Simulation summary

Ni2Se3 (space group R-3c, rhombohedral) | PBEsol | bulk modulus: 112 GPa
CaLaNi4Ge2 (space group P-6m2), (11-20) surface, 8.1 Å film | HSEsol | work function: 3.7 eV
W3Ta5 (space group P4/mmm, tetragonal), Sc-on-Ta substitution (site 3 of 3), sublattice concentration 1/20 | r2SCAN | lattice constant a: 3.250 Å | lattice constant c: 13.03 Å | mean distance from the doped site to its 14 nearest neighbours: 3.033 Å | change in volume per atom: 0.566 %
AlGa2MgCa (space group I-4m2, tetragonal), (100) surface, 10.6 Å thick film | PBEsol | density of states within about 0.2 eV of the Fermi level: 0.420 states/eV per atom
MnZrSr2O6 (space group Fm-3m, cubic) | TASK (remark: not the ground state) | largest spin moment on one atom: 3.010 μB
LaAgGeTe3 (space group P21/m), neutral Te vacancy (next to 1 Ag, 2 Ge and 3 La), 24-atom cell | HSE06 | calculated widest gap near the Fermi level: 1.171 eV | calculated gap between filled and empty levels: 1.171 eV
cubic Al3Ti, Ru-on-Ti substitution, with 25% ruthenium | LDA | density of states within about 0.4 eV of the Fermi level: 0.529 states/eV per atom
Sc4S (space group R-3m, rhombohedral) | r²SCAN+rVV10 | volume: 23 Å³/atom
ordered Cd0.8Zn0.2Se0.6S0.4 (space group C2, monoclinic) | r2SCAN | mean electron effective mass: 0.12 m_e
BeP2 (space group P21/c, monoclinic), (100) surface, 7.9 Å thick film | LDA (remark: doubtful: it includes the strain energy of another functional's geometry) | surface energy: 0.9 J/m2
Hf3S5Te (space group P31m, trigonal) | r2SCAN (remark: doubtful: it includes the strain energy of another functional's geometry) | formation energy: -1.7 eV/atom
V4Cr5 (space group I4/mmm), (110) surface, 18.3 Å film | mBEEF | density of states within about 0.2 eV of the Fermi level: 0.832 states/eV per atom
Pd3NiFeZr (space group R3m, rhombohedral) | r2SCAN | density: 9.424 g/cm³ | mean distance to the nearest neighbour: 2.616 Å | lattice constant a: 5.196 Å | lattice constant c: 11.87 Å | mean distance from Ni to its 6 nearest neighbours: 2.483 Å | mean distance from Pd to its 6 nearest neighbours: 2.559 Å
Ni3PtCo2 (space group Amm2, orthorhombic), (010) surface, 7.7 Å thick film | HSE06 | calculated band gap: 0.0 eV
VMo2NbSe8 (space group P-6m2), neutral H interstitial, 36-atom cell, from the pure elements | PET-OMat-S (machine-learned potential) (remark: doubtful: it includes the strain energy of another functional's geometry) | formation energy: -0.1 eV
ordered WSe0.5Te1.5 (space group Pmc21, orthorhombic), ultrathin sheet, 1-layer | r²SCAN+rVV10 | mean distance to the nearest neighbour: 2.627 Å | height between the outermost atoms: 3.678 Å | lattice constant a: 3.476 Å | lattice constant b: 6.014 Å
RhBaGe3 (space group I4mm, tetragonal) | r2SCAN | density of states within about 0.2 eV of the Fermi level: 0.375 states/eV per atom
La2O3 (space group R-3c, rhombohedral), (0001) surface, 10.3 Å thick film | PBEsol | surface energy: 1.0 J/m2
VTaHfSi6 (space group P2, monoclinic), As-on-Si substitution (next to 1 Hf, 5 Si, 1 Ta and 3 V), sublattice concentration 1/24 | PBEsol | substitution energy: 0.3 eV
InGa4N5 (space group Imm2), neutral N vacancy (next to 2 Ga and 2 In), 30-atom cell | r²SCAN+D4 | calculated widest gap near the Fermi level: 1.835 eV | calculated gap between filled and empty levels: 0.000 eV; vs measured: InGa4N5 (alloy, P63mc): band gap = 2.66 eV (film, 45 nm, band-edge photoluminescence peak)
ZnRh2Y2 (space group Immm, orthorhombic) | r2SCAN | density of states within about 0.4 eV of the Fermi level: 0.487 states/eV per atom
AlInBP3 (space group Pmn21, orthorhombic), (110) surface, 10.5 Å thick film | LDA | ionization energy: 5.0 eV
Ni4V3Si4 (space group Immm, orthorhombic) | SCAN+rVV10 | density of states within about 0.4 eV of the Fermi level: 0.766 states/eV per atom
NiCoPd8Fe6 (space group Cmmm, orthorhombic) | SevenNet-l3i5 (machine-learned potential) | bulk modulus: 171 GPa
Sr3Au2Ga4 (space group C2/m), (001) surface, 16.9 Å film | HSE06 | density of states within about 0.2 eV of the Fermi level: 0.401 states/eV per atom
AlGa2InP3N (space group Cm, monoclinic) | MACE-MPA-0 (machine-learned potential) | volume: 19 Å³/atom
Nb7Hf2C6 (space group P1, triclinic) | PET-OMAD-S (machine-learned potential) | volume: 13 Å³/atom
GaAuSe2 (space group P42/m, tetragonal), (101) surface, 8.8 Å thick film | PBEsol | ionization energy: 5.9 eV
CuAg3O2 (space group R-3m, rhombohedral), N-on-O substitution, sublattice concentration 1/8 | r2SCAN | lattice constant a: 6.912 Å | lattice constant c: 7.150 Å | mean distance from the doped site to its nearest neighbour: 1.777 Å | change in volume per atom: -0.864 %
MgV2O2F8 (space group C2/m), sheet, 1 layer | r²SCAN+D3(BJ) | formation energy: -3.1 eV/atom
AgPtF6 (space group R-3, rhombohedral), neutral interstitial H, 32-atom host supercell | HSEsol | density of states within about 0.4 eV of the Fermi level: 0.437 states/eV per atom
Cr5RbS8 (space group C2/m, monoclinic) | PBEsol | lattice constant a: 17.73 Å | lattice constant b: 3.450 Å | lattice constant c: 8.572 Å | density: 3.947 g/cm³ | mean distance to the nearest neighbour: 2.409 Å | β of the conventional cell: 105.0 °; vs measured: a = 17.835, b = 3.452, c = 8.654 Å (diffraction, on the paper's own axes)